BBaGaO$_4$ (#143) by DFT (r2SCAN) → hydrostatic piezoelectric charge coefficient 37.7 pC/N, lowest principal piezoelectric d coefficient (E ∥ polar axis) -6.6 pC/N, largest shear piezoelectric strain constant 46.7 pC/N, maximum thickness-shear electromechanical coupling coefficient k² 27.8 %
GeMgPdZn (#216) by a learned potential, which relaxed it where DFT didn't → V (MLIP-relaxed) 15.59 Å^3/atom, MLIP formation energy of the MLIP-relaxed structure -0.247 eV/atom, E$_{hull}$ (ML potential only, no DFT relaxation) 209 meV atom⁻¹
Br$_2$OPb$_2$ (#72) by r2SCAN+rVV10 → magnetization M 0.00 μB per atom
HfKS$_2$ (#166), wavelength: 633, thickness: 10 by DFT (PBE) → b* component in CIE L*a*b* color space -25, CIE 1976 a,b chroma 25, α$_{sol}$ (flat surface) 61 %, visible light transmittance of a film 10 nm thick 86 %, width of the photon-energy interval showing hyperbolic behaviour 1.17 eV, polarization contrast in reflectance at 633 nm 19 points
CaBeC (P-6m2) by DFT (r2SCAN) → volume 12.3 Å^3/atom
Mg2AsI (P3m1) by r2SCAN+rVV10 → volume 26.4 Å^3/atom
ZrTiO4 (Pca21) by DFT (r2SCAN) → calculated band-gap energy 3.42 eV; vs lab value: ZrTiO4 (alloy, Pbcn): band gap 3.65 eV (diffuse reflectance at room temperature)
AgAsCl$_6$K$_2$ (#225) by r2SCAN+rVV10 → volume 26.5 Å^3/atom